Calculated properties

Calculations on gamma-CuBr in F$\bar{4}$3m, No. 216 with GW (G0W0@PBE) yield a calculated band gap of 1.29 eV. Experimentally, it has a band gap of 3.07 eV.
With DFT (PBEsol), we obtain for SrGaSiH in P3m1 a shear modulus (Hill average) of 45.20 GPa, a Young's modulus (Hill average) of 106.7 GPa, an elastic constant C11 of 154.5 GPa, an elastic constant C12 of 35.83 GPa, an elastic constant C13 of 24.47 GPa and an elastic constant C33 of 65.92 GPa.
Calculations on NbMo in Pm$\bar{3}$m, No. 221 with DFT (PBEsol) yield a volume of 16.3 Å³/atom.
Calculations on B1 ZrN (uniaxial [110] strain of +1.5%, laterally clamped) with vdW-DF2 yield a density of states within about 0.2 eV of the Fermi level of 0.380 states/eV per atom, a mean Fermi velocity of 9.138 10⁵ m/s, an energy relative to the unstrained cell of 3.192 meV/atom and a uniaxial stress, positive in tension of 5.221 GPa.